Computed values

r2SCAN+rVV10 predicts that monoclinic C$_5$H$_6$CoO$_4$ (P2/c) has a volume of 9.1 A^3/atom.
r2SCAN predicts that trigonal Rb$_3$Mg$_2$SnF$_9$ (P$\bar{3}$m1) has a volume of 15.4 A^3/atom.
r2SCAN gives Ag12Zn3Al (P4/mmm) a volume of 16.5 A^3/atom.
r2SCAN predicts that La3FeGa3Ge2 (P-62m) has a volume of 22.4 A^3/atom.
r2SCAN predicts that tetragonal Y$_3$ScRu$_4$ (P4/mmm) has a volume of 18.7 A^3/atom.
r2SCAN+rVV10 gives monoclinic BaSn$_2$S$_3$ (C2/c) a volume of 28.4 A^3/atom. In experiments on BaSn2S3 (P21/m), the volume is 26.70 Å³/atom (diffraction).
r2SCAN gives orthorhombic Li$_3$GaAs$_2$ (Ibam) a volume of 18.0 A^3/atom.
r2SCAN predicts that monoclinic La$_3$Al$_2$Ge$_2$ (C2/m) has a volume of 26.6 A^3/atom.
r2SCAN gives tetragonal RhPd$_6$Au (P4/mmm) a volume of 15.2 A^3/atom.
r2SCAN predicts that tetragonal Hf$_2$Co (I4/mcm) has a volume of 17.9 A^3/atom.
r2SCAN+rVV10 predicts that orthorhombic SrGdCuTe$_2$S (Cmcm) has a volume of 26.4 A^3/atom.
r2SCAN predicts that rhombohedral CaTiF$_6$ (R$\bar{3}$) has a volume of 16.5 A^3/atom. As measured, CaTiF6 (R-3m) has a volume of 16.99 Å³/atom (diffraction).
r2SCAN predicts that Ba5Au2Sn (I4/mcm) has a volume of 39.5 A^3/atom.
r2SCAN predicts that monoclinic Hf$_2$Co$_3$Zn$_2$ (C2/m) has a volume of 14.4 A^3/atom.
r2SCAN gives BaAg2Zn4 (I4/mmm) a volume of 19.3 A^3/atom.
r2SCAN gives tetragonal Ti$_3$Zn$_2$Al (P4/mmm) a volume of 15.6 A^3/atom.
r2SCAN predicts that Pd4Cu3Sb (Pmma) has a volume of 14.4 A^3/atom.
r2SCAN gives monoclinic Ag$_2$GaSn (P2$_1$/m) a volume of 20.3 A^3/atom.
r2SCAN predicts that orthorhombic Pd$_5$Cu$_2$Al (Pbam) has a volume of 13.9 A^3/atom.
r2SCAN gives orthorhombic La$_3$IrSn$_2$ (Pnma) a volume of 30.1 A^3/atom.
r2SCAN predicts that orthorhombic Hf$_2$Mn$_2$In (Cmmm) has a volume of 19.0 A^3/atom.
r2SCAN gives orthorhombic Y$_5$Fe$_2$In$_4$ (Pbam) a volume of 24.2 A^3/atom.
r2SCAN gives LiGa(SO4)2 (C2/m) a volume of 10.9 A^3/atom.
r2SCAN gives Nd3Si2S8Br (C2/c) a volume of 23.6 A^3/atom. As measured, it has a volume of 22.97 Å³/atom (diffraction).
r2SCAN+rVV10 predicts that SrAg8Te6 (R-3) has a volume of 26.6 A^3/atom.
r2SCAN predicts that orthorhombic La$_2$Co$_2$Cu (Immm) has a volume of 20.0 A^3/atom.
r2SCAN gives trigonal HfTiInN (P$\bar{3}$m1) a volume of 15.6 A^3/atom.
r2SCAN predicts that tetragonal SrPd$_2$SnSb (P4/nmm) has a volume of 23.1 A^3/atom.
r2SCAN predicts that Sc5Ga2Al (I4/mcm) has a volume of 21.3 A^3/atom.
r2SCAN predicts that IrP3O9 (Cc) has a volume of 12.3 A^3/atom.
r2SCAN+U gives rhombohedral PbPuCl$_6$ (R$\bar{3}$) a volume of 30.8 A^3/atom.
r2SCAN+rVV10 predicts that monoclinic Tl$_5$Ag$_3$(P$_2$S$_6$)$_2$ (C2/c) has a volume of 23.9 A^3/atom.